Simulation summary

We ran GGA-PBEsol on NbP (No. 109) (remark: without LO-TO splitting) and found that its highest phonon wavenumber at q = 0 (without LO–TO splitting) is 394 cm-1. Measurements on NbP (I41md) find a highest zone-centre phonon of 389.2 cm⁻¹ (non-centrosymmetric body-centred tetragonal (NbAs type), single crystal, 300 K, polarized micro-Raman).

We ran vdW-DF on anatase HfO2 (remark: without LO-TO splitting) and found that its highest phonon wavenumber at q = 0 (without LO–TO splitting) is 638 cm-1. When HfO2 (P21/c) is measured, the highest zone-centre phonon is 773 cm⁻¹ (Raman scattering).

We ran GGA-PBEsol on Al4As2PSb (No. 25) (+1.6% uniaxial strain along [100]) (remark: without LO-TO splitting) and found that its highest phonon wavenumber at q = 0 (without LO–TO splitting) is 411 cm-1.

When HfMoO8Ti2 (No. 65) is calculated with CHGNet 0.3.0 (machine-learned potential) (remark: without LO-TO splitting), the highest phonon wavenumber at q = 0 (without LO–TO splitting) is 703 cm-1.